Computed values

Crystal	Space group	System	Theory	Remark	Result	lab value
W3VGe4Si4	Imm2, no. 44	P = 7.5 GPa	RPBE	-	average DOS within approximately ±0.4 eV of the Fermi level 0.273 states/eV per atom	-
SnSi7	P-43m, no. 215	+0.5% (001) biaxial strain	PET-OMAD-S (machine-learned potential)	-	E_strain 0.419 meV atom⁻¹; mean in-plane stress σ_∥ (positive = tensile) 0.598 GPa	-
BaSnTi2O6	Amm2	-	DFT-r2SCAN	-	average volume per atom 13 Å^3/atom	-
GaCaLiAs2	P3m1, no. 156	-	SevenNet-l3i5+D3(BJ) (machine-learned potential)	-	isotropic shear modulus μ (Hill approximation) 22.86 GPa; E_Hill 59.15 GPa; elastic stiffness coefficient c11 78.47 GPa; elastic stiffness coefficient c12 34.56 GPa; elastic stiffness coefficient c13 31.69 GPa; elastic stiffness coefficient c33 77.28 GPa	-
Mo2HfSe6	P-3m1, no. 164	-	LDA (VWN)	-	computed energy band gap 0.0 eV	-
ZrAl2BaO6	P4/mmm, no. 123	-	MACE-MPA-0+D3(BJ) (machine-learned potential)	-	bulk modulus 183 GPa	-
MoS2	-	sheet, -1.6% uniaxial strain in its plane, at right angles to a shortest lattice vector	REBO (force field)	-	E_strain 3.252 meV atom⁻¹; σ_2D (uniaxial, tensile positive) -2.266 N/m	-
AlBP2	C2/m, no. 12	P = 8 GPa	rev-vdW-DF2	-	average DOS within approximately ±0.2 eV of the Fermi level 0.229 states/eV per atom	-
AlGa6P2As5	R3m, no. 160	under uniaxial strain of +2% in the [0001] direction	SCAN	-	computed E_g (direct) 0.939 eV	-
Sn3GeO8	Immm, no. 71	+0.75% [010]/[100] shear strain	DFT-PBE	-	average nearest-neighbor distance 1.989 Å; minimum first-shell distance around O 1.936 Å; maximum first-shell O–neighbour separation r_max 2.103 Å	-
In2NaSr	Fm-3m, no. 225	-	DFT-r2SCAN	without LO-TO splitting	maximum zone-center phonon frequency (no LO-TO splitting) 149 cm-1	-
H2CdO2	P-3m1, no. 164	-0.8% (0001) biaxial strain	PET-OMAD-S+D3(BJ) (machine-learned potential)	-	average volume per atom 9 Å^3/atom	unstrained H2CdO2 (Cm): volume = 9.85 Å³/atom (diffraction)
Ga2TeSe	R3m, no. 160	-1.2% (0001) biaxial strain	r2SCAN+D3(BJ)	-	E_strain 2.892 meV atom⁻¹; mean in-plane stress σ_∥ (positive = tensile) -1.310 GPa	-
cubic V3Si	-	+0.5% (001) biaxial strain	DFT-PBEsol	-	density ρ 5.950 g/cc; average nearest-neighbor distance 2.380 Å; minimum first-shell distance around V 2.307 Å; maximum first-shell V–neighbour separation r_max 2.863 Å; relative change in the (001) interplanar spacing -0.659 %	unstrained V3Si (Pm-3n): density = 5.7 g/cm³ (298 K)
Sn2Ti2Ca	P4/nmm, no. 129	-	SevenNet-0 (machine-learned potential)	-	minimum optical phonon frequency ω_min at the Γ point (imaginary modes negative) 37.36 cm-1	-
ZnHg4Se5	I-4m2, no. 119	-	DFT-PBE	-	average volume per atom 29 Å^3/atom	-